[DFT (PBEsol)] tetragonal ordered RuGe0.5Si0.5 (space group P4/mmm), -1% equibiaxial strain in (110): mean atomic volume = 12.8 Å³/atom
[DFT (PBEsol)] tetragonal KLaTi2O6 (space group I-42m), +2% uniaxial deformation along [001]: mean atomic volume = 11.8 Å³/atom
[DFT-LDA] LaRh3Si2 (space group P6/mmm): mean atomic volume = 16.1 Å³/atom
[PBE+U] monoclinic SrNi2Ga2O7 (space group C2/c): mean atomic volume = 14.5 Å³/atom
[DFT-LDA] ScAlO3 (space group R3c): mean atomic volume = 9.4 Å³/atom [lab value: ScAlO3 (Pnma): volume 9.30 Å³/atom (293 K, diffraction)]
[r²SCAN+D3(BJ)] monoclinic Sn3S4Se2 (space group Cm), -0.75% equibiaxial strain in (001): mean atomic volume = 23.8 Å³/atom
[MACE-MPA-0 (machine-learned potential)] trigonal SrNbSbS6 (space group P312), -1.5% uniaxial deformation along [0001]: mean atomic volume = 25.8 Å³/atom
[SevenNet-l3i5 (machine-learned potential)] rhombohedral ordered Ga0.5Al0.5Sb (space group R3m), pressure: 0.5 GPa: mean atomic volume = 29.6 Å³/atom
[PBE+D3(BJ)] trigonal W2ZrS6 (space group P3m1): mean atomic volume = 18.5 Å³/atom
[DFT (PBE)] cubic Sr2CrReO6 (space group Fm-3m), -0.5% equibiaxial strain in (001) (remark: doubtful): mean atomic volume = 12.1 Å³/atom
[DFT (PBEsol)] monoclinic ordered Hf0.25Zr0.5Ti0.25O2 (space group Cm), -3.6% uniaxial deformation along [100]: mean atomic volume = 13.2 Å³/atom
[DFT (PBE)] rhombohedral SrSnHfZrO6 (space group R3m), -1% equibiaxial strain in (0001): mean atomic volume = 14.5 Å³/atom